{"formula": "hexagonal CaOs₂", "sg": "P6₃/mmc", "xc": "r2SCAN meta-GGA", "net moment [μB/atom]": 0.0}
{"formula": "Ca6La14BeSn7O42", "sg": "R3", "xc": "r2SCAN meta-GGA", "net moment [μB/atom]": 0.0}
{"formula": "hexagonal Ir₂SnTe", "sg": "P6̄m2", "xc": "r2SCAN meta-GGA", "net moment [μB/atom]": 0.0}
{"formula": "rhombohedral MgHfB₃", "sg": "R3̄m", "xc": "r2SCAN meta-GGA", "net moment [μB/atom]": 0.0}
{"formula": "orthorhombic ordered Ba₁.₅Sr₀.₅Ge", "sg": "Pmc2₁", "xc": "r2SCAN meta-GGA", "net moment [μB/atom]": 0.0}
{"formula": "YZrAs", "sg": "P4/nmm", "xc": "r2SCAN meta-GGA", "net moment [μB/atom]": 0.2}
{"formula": "trigonal SrMg₂I₆", "sg": "P3̄1m", "xc": "r2SCAN meta-GGA", "net moment [μB/atom]": 0.0}
{"formula": "rhombohedral ZnBe₄Te₅", "sg": "R3m", "xc": "r2SCAN meta-GGA", "net moment [μB/atom]": 0.0}
{"formula": "rhombohedral Zr₂Fe₃Pd", "sg": "R3̄m", "xc": "r2SCAN meta-GGA", "net moment [μB/atom]": 0.0}
{"formula": "Ti2V2AlC3", "sg": "P63/mmc", "xc": "r2SCAN meta-GGA", "net moment [μB/atom]": 0.0}
{"formula": "trigonal LiScCo₂Sn₂", "sg": "P3̄m1", "xc": "r2SCAN meta-GGA", "net moment [μB/atom]": 0.0}
{"formula": "cubic NbFeSn", "sg": "F4̄3m", "xc": "r2SCAN meta-GGA", "net moment [μB/atom]": 0.3}
{"formula": "orthorhombic LaIr", "sg": "Cmcm", "xc": "r2SCAN+rVV10", "net moment [μB/atom]": 0.0}
{"formula": "NaInTe", "sg": "Pnma", "xc": "r2SCAN meta-GGA", "net moment [μB/atom]": 0.0}
{"formula": "orthorhombic HfGe₂₄Si₁₁O₇₂", "sg": "P222", "xc": "r2SCAN meta-GGA", "net moment [μB/atom]": 0.0}
{"formula": "orthorhombic Zr₆O₁₁", "sg": "Pmm2", "xc": "r2SCAN meta-GGA", "net moment [μB/atom]": 0.0}
{"formula": "trigonal Sr₂SF₂", "sg": "P3̄m1", "xc": "r2SCAN+rVV10", "net moment [μB/atom]": 0.0}
{"formula": "orthorhombic Rb₂BiNbO₆", "sg": "Amm2", "xc": "r2SCAN meta-GGA", "net moment [μB/atom]": 0.0}
{"formula": "trigonal CeGeAsO₆", "sg": "P312", "xc": "HSE06 hybrid DFT", "remark": "the magnetic order is undecided", "net moment [μB/atom]": 0.1}
{"formula": "Al23VTe12S24", "sg": "P1", "xc": "r2SCAN meta-GGA", "remark": "the magnetic order is undecided", "net moment [μB/atom]": 0.0}
{"formula": "hexagonal SmPd₂Al₃", "sg": "P6/mmm", "xc": "r2SCAN meta-GGA", "remark": "4f moments left out", "net moment [μB/atom]": 0.0, "measured": "saturation moment per atom = 0.02667 μB (single crystal, 1.9 K, SQUID magnetometry)"}
{"formula": "rhombohedral HgMo₂Te₄", "sg": "R3̄m", "xc": "HSE06+D3", "net moment [μB/atom]": 0.0}
{"formula": "triclinic Cu₂Mo₂O₇", "sg": "P1̄", "xc": "r2SCAN+U", "net moment [μB/atom]": 0.0}
{"formula": "tetragonal Rh₇AsP₃", "sg": "I4/mmm", "xc": "r2SCAN meta-GGA", "net moment [μB/atom]": 0.0}